Computed values

Q: What does DFT (r2SCAN) give for monoclinic Cd6TeS3Se2 in Cm, #8 (-1% equibiaxial strain in (001))?
A: The longest S–neighbour distance in the first coordination sphere is 2.581 angstrom and the out-of-plane strain ε_⊥ for the (001) orientation is 1.212 %.

Q: What does MACE-MPA-0 (machine-learned potential) give for PdNiSi2 in Pmn21?
A: The lowest zone-center optical phonon frequency (negative if imaginary) is 99.15 1/cm.

Q: What does DFT-PBEsol give for tetragonal BaPbZr2O6 in I4mm, #107 (ε = +1% along [100], all other strain components zero) (remark: doubtful)?
A: The directionally averaged hole effective mass (harmonic mean) is 1.450 m_0.

Q: What does hybrid DFT (HSE06) give for ε-FeSi in P213 (+1% biaxial strain in the (111) plane) (remark: doubtful: the k-points may have missed a band edge, or a crossing of bands)?
A: The computed min. direct gap is 1.450 eV.
As measured, unstrained FeSi (P213) has a smallest direct gap of 0.08 eV (single crystal, 4.2 K, infrared reflectivity and THz spectroscopy).

Task: estimate the r2SCANh result for Ba3HfTi2O9 in P4mm (-3% uniaxial strain along [001]).
Answer: computed VBM–CBM gap 2.89 eV

Q: What does DFT-PBEsol give for GeSi3 in R3m (+1% biaxial strain in the (0001) plane)?
A: The out-of-plane strain ε_⊥ for the (0001) orientation is -0.431 %.

Task: estimate the PET-OMat-S+D3(BJ) (machine-learned potential) result for orthorhombic In5P4As in Imm2, #44.
Answer: formation energy from the elements -0.18 eV/atom

Task: estimate the WC result for orthorhombic In3NAs2 in Imm2, #44 (+2% equibiaxial strain in (001)).
Answer: strain energy per atom 4.531 meV atom⁻¹ and average of the two in-plane principal stresses (tension taken as positive) 1.506 GPa

Q: What does PBE0@PBE give for orthorhombic Y2WO6 in Ccce, #68?
A: The computed VBM–CBM gap is 5.20 eV.

Q: What does DFT-PBEsol give for monoclinic GaPN2O in Cm, #8 (+3% equibiaxial strain in (001))?
A: The cell parameter a is 5.503 angstrom, the lattice parameter b is 9.057 angstrom, the c lattice constant is 4.994 angstrom, the crystal density is 3.863 g/cm3, the average nearest-neighbor distance is 1.665 angstrom and the shortest P–neighbor distance in the first coordination shell is 1.570 angstrom.

Task: estimate the PET-OMAD-S (machine-learned potential) result for rhombohedral Hf2Zr2Ti3N7 in R3m, #160 (+0.75% equibiaxial strain in (0001)).
Answer: strain energy per atom 1.402 meV atom⁻¹ and average of the two in-plane principal stresses (tension taken as positive) 2.803 GPa

Task: estimate the DFT (LDA) result for cubic TiSiO4 in F-43m, #216.
Answer: volume 20.0 A^3/atom

Q: What does MACE-MPA-0 (machine-learned potential) give for CdZnTe2 in P3m1?
A: The volume is 33.2 A^3/atom.

Task: estimate the hybrid DFT (HSE06) result for orthorhombic tridymite (SiO2) in C222_1, #20 (+1% equibiaxial strain in (001)).
Answer: computed VBM–CBM gap 7.26 eV
In experiments on unstrained SiO2 (phase not stated), the band gap is 9.0 eV (indirect).

Task: estimate the LAK result for trigonal Pt2Pd3Ge2Si3 in P3m1, #156.
Answer: N(E) within ~0.2 eV of E_F 0.379 states/eV per atom

Q: What does DFT-PBEsol give for La2CdGa in Amm2?
A: The N(E) within ~0.2 eV of E_F is 1.039 states/eV per atom and the Fermi velocity averaged over the Fermi surface is 2.466 10⁵ m/s.

Task: estimate the DFT-PBEsol result for CoCuSn2 in P-3m1 (-1.6% biaxial strain in the (11-20) plane).
Answer: volume 17.0 A^3/atom

Task: estimate the DFT-PBEsol result for ScAl3O6 in P-3m1 (remark: without LO-TO splitting).
Answer: ω_max(Γ) 754 1/cm

Task: estimate the DFT-PBEsol result for orthorhombic HfMoB4 in Pmmm, #47.
Answer: volume 9.2 A^3/atom

Q: What does PBE+D3(BJ) give for rhombohedral InGaSeTe in R3m, #160 (-1% equibiaxial strain in (0001))?
A: The cell parameter a is 4.010 angstrom, the c lattice constant is 25.21 angstrom, the crystal density is 5.548 g/cm3, the average nearest-neighbor distance is 2.631 angstrom, the shortest Te–neighbor distance in the first coordination shell is 2.792 angstrom and the longest Te–neighbour distance in the first coordination sphere is 2.792 angstrom.

Task: estimate the DFT-PBEsol result for trigonal AgCu2Al in P3m1, #156 (P = 7.5 GPa).
Answer: cell parameter a 4.166 angstrom, c lattice constant 10.28 angstrom, crystal density 8.447 g/cm3, average nearest-neighbor distance 2.479 angstrom, shortest Ag–neighbor distance in the first coordination shell 2.538 angstrom and longest Ag–neighbour distance in the first coordination sphere 3.077 angstrom

Q: What does rigid-ion Morse (force field) give for akimotoite (MgSiO3) in R-3?
A: The volume is 9.3 A^3/atom.
Experiment gives it a volume of 8.75 Å³/atom (diffraction).

Task: estimate the DFT-PBEsol result for cubic SnHg3Hf4O12 in Im-3, #204.
Answer: crystal density 10.46 g/cm3, average nearest-neighbor distance 2.148 angstrom, cell parameter a 8.024 angstrom and avg. NN distance at the Hg site (4 neighbors) 2.304 angstrom

Q: What does DFT (r2SCAN) give for β-FeB4O7?
A: The magnetic moment per atom is 0.00 Bohr magnetons per atom.